Li2Ni3TaO8 (R-3m, no. 166)
functional: r2SCAN meta-GGA
magnetization M: 0.21 Bohr magnetons per atom

HfSnO4 (Cmmm, no. 65), +3% biaxial strain in (001), no Poisson relaxation
functional: HSE06@PBE
calculated E_g: 3.71 eV

TaSiCSn (Pmm2), -0.8% biaxial strain in the (001) plane
functional: DFT (PBEsol)
lattice constant a: 2.944 Å
unit cell dimension b: 3.022 Å
unit cell dimension c: 7.340 Å
D_calc: 8.640 g/cm^3
average nearest-neighbor distance: 2.129 Å
shortest bond length from Sn to its first coordination sphere: 2.162 Å

alpha-silver antimony disulfide (C2/c, no. 15), +1.5% strain along [001], no Poisson relaxation
functional: r2SCAN meta-GGA
electron effective mass m*: 0.64 m₀

PdFe (R-3m, no. 166)
functional: WC
magnetization M: 1.59 Bohr magnetons per atom
expt.: Fe0.5Pd0.5 (alloy, Fm-3m): saturation moment per atom 1.604 μB

AgAl (R-3m)
functional: WC
DOS near E_F (about ±0.2 eV): 0.350 states/eV per atom
unscreened plasma energy averaged over polarisation directions: 8.088 eV
ħω_p,ab: 8.522 eV
ħω_p,c: 7.141 eV
bulk resistivity × MFP, directional mean: 8.507 10⁻¹⁶ Ω m²
in-plane ρλ product: 7.446 10⁻¹⁶ Ω m²

Nb2ZrO6 (Immm, no. 71), -1.5% equibiaxial strain in (001)
functional: DFT (PBE)
remark: doubtful
E_strained − E_unstrained: 5.671 meV atom⁻¹

rock-salt scandium(III) nitride
functional: PBEsol+SOC
DOS near E_F (about ±0.2 eV): 0.030 states/eV per atom